(11-20) Ca2Y2CAs2 surface (space group P-6m2), slab thickness = 8.3 Å by LDA (remark: doubtful: it includes the strain energy of another functional's geometry) → surface energy 0.94 J/m2
(110) TiN surface, slab thickness = 10.4 Å by PBEsol → near-Fermi-level density of states (DOS, window half-width ≈ 0.2 eV) 0.450 states/eV per atom
PbSrHfTiO6 (space group Pmm2), substitutional F impurity at the O site (next to 2 Hf), 4.17% F substitution by PBEsol (remark: doubtful) → doped-site bond distance d_avg, averaged over the 2 nearest neighbours 2.163 Å
(001) B1 ZnO surface, slab thickness = 10.7 Å by PBEsol+D3(BJ) → surface energy 1.49 J/m2
Ni3PtPd2Au2 (space group Fmm2) by PBE → formation energy 0.08 eV per atom
(010) Pt3NiSi4 surface (space group P2_1/m), slab thickness = 7.1 Å by r2SCAN → near-Fermi-level density of states (DOS, window half-width ≈ 0.2 eV) 0.335 states/eV per atom
Bi3SbTe6, sheet by PBE → EA 4.44 eV
TaNbC2 (space group R-3m), substitutional Hf impurity at the Nb site, sublattice concentration 1/7 by LDA → lattice parameter a 3.137 Å, lattice parameter c 15.37 Å, doped-site bond distance d_avg, averaged over the 6 nearest neighbours 2.242 Å, volume change per atom 0.625 %
(10-10) NiZnSn2 surface (space group P-3m1), slab thickness = 14.4 Å by PBEsol → surface energy 0.96 J/m2
(001) monoclinic MgWO4 surface, slab thickness = 7.4 Å by HSE06@PBE → EA 3.48 eV
Sb2STe2 (space group R3m) by SevenNet-0+D3(BJ) (machine-learned potential) → formation energy -0.18 eV per atom
CsBe2BO3F2 (space group R32), P substituting for O, 1 in 12 by PBEsol → theoretical largest gap near E_F 2.731 eV, theoretical HOMO-LUMO gap 1.115 eV; vs lab value: undoped CsBe2BO3F2 (R32): optical gap 8.23 eV (UV absorption edge)